DFT results

With DFT-PBEsol, we obtain for CrH3 (Pm-3m) a total magnetic moment per atom of 0.5 μB per atom.
Calculations on trigonal K2MgCoH6 (P-3m1, no. 164) with DFT (r2SCAN) yield a D_calc of 2.002 g/cm³, a nearest-neighbor distance averaged over all atoms of 1.868 Å, an a of 5.769 Å, a lattice parameter c of 4.820 Å and a ⟨d⟩ from the Mg site to its 6 NNs of 1.985 Å.
Calculations on tetragonal CsBe4Sb3 (P4/mmm, no. 123) with DFT-PBEsol yield an E_form of 0.1 eV/atom.
With rSCAN, we obtain for NbRh8 (I4/mmm) a density of states within about 0.2 eV of the Fermi energy of 1.069 states/eV per atom.
With r2SCANh, we obtain for C12H12N2Te2 (P-1) (+3% uniaxial strain along [001], other dimensions held) a computed Eg of 2.1 eV.
With r2SCAN+D3(BJ), we obtain for monoclinic C6Cl2N2S4 (P21/c, no. 14) (P = 6 GPa) (remark: without LO-TO splitting) an ω_max(Γ) of 1590 cm⁻¹.
Calculations on vacancy-ordered double perovskite caesium hexachloroplatinate (+1.6% uniaxial deformation along [110], cell otherwise fixed) with WC (remark: doubtful) yield a directionally averaged hole effective mass (harmonic mean) of 3.247 m₀.
With GAM, we obtain for tetragonal AgCd6Sn (P4/mmm, no. 123) a computed Eg of 0.0 eV.
With DFT-PBEsol, we obtain for hexagonal Cu3Ag (P63/mmc, no. 194) an E_form of 0.1 eV/atom.
Calculations on tetragonal TiAg2Al5 (I4/mmm, no. 139) with hybrid DFT (HSE06) yield an elastic stiffness constant C33 of 106.2 GPa, an elastic stiffness constant C44 of 64.10 GPa, a Poisson's ratio νH in the Hill approximation of 0.274, a longitudinal wave velocity of the polycrystalline aggregate of 5.751 km/s, an aggregate shear-wave velocity VS of 3.211 km/s and a Debye temperature from elastic constants of 421.0 K.
Calculations on tetragonal Tl2MnSnTe4 (I-42m, no. 121) with hybrid DFT (HSE06) yield a computed Eg of 1.1 eV.
With DFT (r2SCAN), we obtain for YZnPb (P63/mmc) (-1.5% biaxial strain in the (11-20) plane) a density of states within about 0.4 eV of the Fermi energy of 0.167 states/eV per atom, an E_strained − E_unstrained of 4.354 meV atom⁻¹ and a mean in-plane stress (negative in compression) of -1.957 GPa.
Calculations on 2H-tungsten diselenide (P63/mmc, no. 194) (shear strain of +3.38% between the [11-20] and [1-100] directions) with hybrid DFT (HSE06) yield a computed Eg of 1.5 eV. As measured, unstrained WSe2 (2H, P63/mmc) has a band gap of 1.3 eV (time-resolved ARPES).
Calculations on PbSnO3 (I4/mcm) (+1.5% biaxial strain in the (001) plane) with PET-MAD-S 1.6 (machine-learned potential) yield a volume per atom of 14 Å^3/atom. Experimentally, unstrained PbSnO3 (Fd-3m) has a volume of 15.39 Å³/atom (diffraction).
With PET-OMat-S (machine-learned potential), we obtain for tetragonal Fe4Ga3Ge (P4/mmm, no. 123) an E_form of 0.0 eV/atom.
Calculations on orthorhombic Ba2SrTi3O9 (Amm2, no. 38) with DFT-PBEsol yield a computed Eg of 2.1 eV.
With r2SCAN+D3(BJ), we obtain for trigonal TaWSSe3 (P-3m1, no. 164) (P = 8 GPa) an a of 3.261 Å, a lattice parameter c of 24.03 Å, a D_calc of 9.510 g/cm³, a nearest-neighbor distance averaged over all atoms of 2.490 Å, a minimum first-shell distance around W of 2.407 Å and a longest W bond length in the first coordination shell of 2.515 Å.
With MEAM (force field), we obtain for bcc vanadium (under uniaxial strain of +2.25% in the [111] direction) an E_strained − E_unstrained of 2.757 meV atom⁻¹ and a uniaxial stress σ (positive in tension) of 2.882 GPa.
With RS-DDH, we obtain for Ba3SiO5 (I4/mcm) a computed Eg of 5.9 eV.
With SCAN+rVV10, we obtain for monoclinic ordered Hf0.8Zr0.2S1.6Te0.4 (C2/m, no. 12) (remark: doubtful: it includes the strain energy of another functional's geometry) an E_form of -1.6 eV/atom.
With hybrid DFT (HSE06), we obtain for hexagonal TiNi5 (P63/mmc, no. 194) (remark: doubtful: it includes the strain energy of another functional's geometry) an energy relative to the Cmmm phase of 162.7 meV atom⁻¹.
With DFT (r2SCAN), we obtain for tetragonal YMn2C2 (I4/mmm, no. 139) (remark: doubtful: it relaxed to a cell whose proportions differ from the given one's by over 8%) a volume per atom of 12 Å^3/atom.
Calculations on Nb3CrAl2C2 (P3m1) with DFT-PBEsol yield an E_form of -0.5 eV/atom.
With optB86b-vdW, we obtain for monoclinic TiSi3O8 (P2/m, no. 10) ((001)-plane biaxial strain: +1.5%) (remark: doubtful) an effective mass of electrons of 1.15 m₀.